First-principles data

1. Fe4CoSb4 [I4/m]: SOGGA magnetization M 1.1 μB per atom
2. β-indium monoselenide [P6<sub>3</sub>/mmc], initialized in the P63/mmc phase: HSE06+D3(BJ) calculated minimum direct energy gap 1.224 eV [measured: band gap 1.34 eV (single crystal, 17 K, optical absorption edge)]
3. SiH2F2 [C2/c]: r2SCAN+D3(BJ) calculated VBM–CBM gap 7.0 eV
4. rhombohedral CoPd [R-3m], under 9 GPa: BLYP+SOC mean density of states in a window of roughly ±0.2 eV centred on E<sub>F</sub> 1.067 states/eV per atom, largest local spin magnetic moment μ<sub>spin</sub> 1.808 μB, largest magnitude of the atomic orbital moment μ<sub>L</sub> 0.096 μB [measured: CoPd (alloy, Fm-3m) at ambient pressure: ordered moment 2 μB (for Co, neutron diffuse scattering)]
5. monoclinic Ga<sub>2</sub>TeSe<sub>4</sub> [C2/m]: r2SCAN+D3(BJ) electron band mass 0.38 m_0
6. güggenite (MgCu<sub>2</sub>O<sub>3</sub>): r²SCAN lattice parameter a 4.027 Å, cell parameter along the b axis 9.331 Å, unit-cell edge length c 3.163 Å, mass per unit volume 5.572 g/cm3, average distance from each atom to its closest neighbor 1.935 Å, distance from copper to the closest atom in its first coordination shell 1.904 Å [measured: a = 4, b = 9.35, c = 3.19 Å (diffraction, on the paper's own axes)]
7. orthorhombic Mn<sub>3</sub>Ni<sub>5</sub> [Cmmm]: GGA-PBEsol mean density of states in a window of roughly ±0.2 eV centred on E<sub>F</sub> 0.848 states/eV per atom, degree of spin polarisation around E<sub>F</sub> 18.23 %, largest local spin magnetic moment μ<sub>spin</sub> 3.287 μB
8. tetragonal Ag<sub>4</sub>Mg<sub>5</sub>Ga [P4/mmm]: r²SCAN (remark: doubtful: it relaxed to a cell whose proportions differ from the given one's by over 8%) mean density of states in a window of roughly ±0.2 eV centred on E<sub>F</sub> 0.262 states/eV per atom
9. CrB-type YSi [Cmcm]: GGA-PBEsol atomic volume 21 Å^3/atom
10. hexagonal Au<sub>5</sub>Li [P-62m]: GGA-PBEsol mean density of states in a window of roughly ±0.2 eV centred on E<sub>F</sub> 0.283 states/eV per atom, Voigt–Reuss–Hill shear modulus 28.32 GPa, aggregate Young's modulus Y (VRH) 79.54 GPa, C11 188.9 GPa, C12 139.5 GPa, C13 101.1 GPa
11. orthorhombic InGa<sub>5</sub>P<sub>6</sub> [Pmm2], +0.75% shear, axes [100] and [010]: GGA-PBEsol hole effective mass (harmonic mean over directions) 0.229 m_0, total energy per atom referenced to zero strain 0.128 meV/atom, τ 0.253 GPa
12. Co2PdFe4 [I4mm], -0.8% biaxial strain in the (110) plane: r²SCAN strain perpendicular to the (110) plane 0.668 %
13. cubic NiP2 [Pa-3]: GGA-PBEsol ν<sub>H</sub> 0.241, polycrystalline longitudinal sound velocity 7.718 km s⁻¹, v<sub>t</sub> (polycrystal) 4.507 km s⁻¹, elastic Debye temperature θ<sub>D</sub> 631.2 K
14. trigonal WTiCo<sub>8</sub>Al<sub>2</sub> [P3m1]: GGA-PBEsol E<sub>f</sub> -0.2 eV atom⁻¹
15. Ag2MgC2O6 [R-3]: MACE-MPA-0 (machine-learned potential) atomic volume 12 Å^3/atom
16. MgVN2 [P63/mmc]: OFR2 mean density of states in a window of roughly ±0.2 eV centred on E<sub>F</sub> 0.238 states/eV per atom, degree of spin polarisation around E<sub>F</sub> -61.60 %, largest local spin magnetic moment μ<sub>spin</sub> 0.789 μB
17. monoclinic Sc<sub>8</sub>C<sub>2</sub>N<sub>2</sub>Se<sub>3</sub>S [C2/m]: SevenNet-l3i5 (machine-learned potential) atomic volume 16 Å^3/atom
18. Sc4RuNi2Zn [R-3m]: MACE-MPA-0 (machine-learned potential) (remark: without LO-TO splitting) highest optical phonon frequency at Γ 232 cm^-1
19. tetragonal CoGaGe [P4/nmm], +2.4% biaxial strain parallel to (001), zero out-of-plane strain: DFT-LDA (remark: doubtful: the smearing may have much effect on the result) magnetization M 0.1 μB per atom
20. orthorhombic Ga<sub>2</sub>NP [Pmma]: r2SCAN+D3(BJ) (remark: doubtful: the cells may differ in a second way, such as a distortion that only some of them made, so their differences needn't come from the stated change) mean density of states in a window of roughly ±0.2 eV centred on E<sub>F</sub> 0.056 states/eV per atom
21. monoclinic C<sub>5</sub>FeO<sub>5</sub> [C2/c], under 1.5 GPa: LDA+U (remark: doubtful) hole effective mass (harmonic mean over directions) 5.008 m_0
22. tetragonal BaSrAu<sub>2</sub>S<sub>2</sub>Cl<sub>2</sub> [P4mm]: r²SCAN electron band mass 0.30 m_0
23. orthorhombic Ti<sub>2</sub>MnPt<sub>2</sub>CoAl<sub>2</sub> [C222], C222 configuration: r²SCAN mean density of states in a window of roughly ±0.4 eV centred on E<sub>F</sub> 0.261 states/eV per atom, degree of spin polarisation around E<sub>F</sub> 36.91 %, largest local spin magnetic moment μ<sub>spin</sub> 1.671 μB
24. cubic SrMoF<sub>6</sub> [Fm-3m]: PBEsol+DMFT largest persistent d-electron local moment in the paramagnet 1.851 μB, largest unscreened (instantaneous) d-shell local moment 2.077 μB
25. orthorhombic InGa<sub>5</sub>P<sub>3</sub>As<sub>3</sub> [Pmm2]: r²SCAN lattice parameter a 3.978 Å, cell parameter along the b axis 11.95 Å, unit-cell edge length c 5.641 Å, mass per unit volume 4.839 g/cm3, average distance from each atom to its closest neighbor 2.403 Å
26. monoclinic PbSnMgTe<sub>3</sub> [C2/m], C2 chemical order, 57% hetero-pairs: GGA-PBEsol (remark: doubtful: a label or description may not fit the structure that was computed) E<sub>f</sub> -0.5 eV atom⁻¹
27. BaSrNiSbO6 [F-43m]: SCAN mean density of states in a window of roughly ±0.2 eV centred on E<sub>F</sub> 0.160 states/eV per atom
28. rhombohedral CrHgO<sub>2</sub> [R-3m], FM configuration: GGA-PBEsol mean density of states in a window of roughly ±0.4 eV centred on E<sub>F</sub> 0.496 states/eV per atom, degree of spin polarisation around E<sub>F</sub> 85.94 %, largest local spin magnetic moment μ<sub>spin</sub> 2.335 μB
29. monoclinic sodium bismuth titanate [C2/m]: r²SCAN calculated VBM–CBM gap 3.1 eV [measured: Bi0.5Na0.5TiO3 (rhombohedral perovskite, R3c): band gap 3.3 eV]
30. monoclinic Mg<sub>2</sub>SnHgSe<sub>4</sub> [C2/m]: GGA-PBEsol E<sub>f</sub> -0.7 eV atom⁻¹
31. trigonal GeP<sub>4</sub>S<sub>7</sub> [P-3m1]: HSEsol calculated minimum direct energy gap 0.542 eV
32. rhombohedral YPd<sub>4</sub>Cu<sub>2</sub>Ga [R-3m]: HSE calculated VBM–CBM gap 0.0 eV